Calculated properties

formula; space group; case; theory; result; experiment
Rb4CdP2; #166; silicon substitutional on phosphorus, 1 of 8 replaced; r2SCAN; "unit cell dimension a 5.984 Å; c lattice constant 27.99 Å; ⟨dNN⟩ at the dopant site 2.481 Å; ΔV/V (per-atom volumes) 1.616 %"; -
Y2Al; #62; -; PBEsol; "unit cell dimension a 6.490 Å; lattice constant b 5.061 Å; c lattice constant 9.370 Å; calculated density 4.420 g/cm^3; ⟨dNN⟩ 3.065 Å; minimum nearest-neighbour distance 3.038 Å"; a = 6.642, b = 5.084, c = 9.469 Å (on the paper's own axes), density 4.344 g/cm³ (X-ray density)
Ir5Rh3; P4/mmm; Ag substituting for Rh (site 2 of 2), 16.7% Ag; r2SCAN; "unit cell dimension a 2.718 Å; c lattice constant 15.47 Å; average distance from the dopant site to its 12 nearest neighbors 2.766 Å; ΔV/V (per-atom volumes) 1.369 %"; -
LaCoBN; P4/nmm; Al substituting for B, 1 in 8; r2SCAN; "unit cell dimension a 3.740 Å; c lattice constant 7.519 Å; ⟨dNN⟩ at the dopant site 1.846 Å; ΔV/V (per-atom volumes) 3.038 %"; -